First-principles data

Crystal; Space group; Functional; Remark; Formation energy from the elements [eV per atom]; experimental value
AgCuHgSnS4; I-4; r²SCAN; -; -0.35; -
Pr2O2S; P-3m1; MACE-MPA-0 (machine-learned potential); -; -3.15; formation enthalpy = -1743 kJ/mol, or -3.612 eV/atom (powder, average of compiled experimental values)
HoAs2O4I; P4/mmm; r²SCAN; -; -1.82; -
Co7Ni2; P-31m; GGA-PBEsol; -; 0.01; -
ScInCr2O8; P-3m1; GGA-PBEsol; -; -2.09; -
Rb2MnI4; I4/mmm; MACE-MPA-0 (machine-learned potential); not the ground state; -1.19; -
Ba3ScTi2O9; P-3m1; GGA-PBEsol; -; -3.17; -
MoCu3; Pmmn; r²SCAN; -; 0.37; -
CdHgSe2; Imma; vdW-DF-C09; doubtful: it includes the strain energy of another functional's geometry; -0.38; -
Ti4N3O; Cmmm; BLYP; doubtful: it includes the strain energy of another functional's geometry; -2.08; -
UCo2Ni2In; Pm; r2SCAN+rVV10; -; -0.06; -
SrAu3Pb; P4/nmm; r2SCAN+rVV10+SOC; doubtful: it includes the strain energy of another functional's geometry; -0.36; -
AlGa3Ge4O14; P1; GGA-PBEsol; -; -1.95; -
Au7Al; I4/mmm; DFT-LDA; doubtful: it includes the strain energy of another functional's geometry; -0.12; -
TaW7; Immm; HSE; -; -0.06; -
YHf4Mn5; P4/mmm; GGA-PBEsol; -; -0.04; -
FeMoS4Cl; P4/nmm; vdW-DF2; -; -0.56; -
chalcopyrite cadmium germanium diarsenide; -; optB88-vdW; -; -0.09; formation enthalpy = -64.8 kJ/mol, or -0.168 eV/atom
Ba2TlNbO6; I4/m; MACE-MPA-0 (machine-learned potential); -; -2.46; -
Nb2CSb MAX phase; P63/mmc; SCAN; doubtful: it includes the strain energy of another functional's geometry; -0.48; -
LaCoInGaBi; P1; HSE; doubtful: it includes the strain energy of another functional's geometry; -0.29; -
ordered Ni2Si0.5Ge0.5; Pmn21; SevenNet-0 (machine-learned potential); -; -0.44; -
ordered Sn0.375Ge0.625; R3m; mBEEF; doubtful: it includes the strain energy of another functional's geometry; 0.10; -
Sn2C7Si; Cm; PET-OMAD-S (machine-learned potential); -; 0.89; -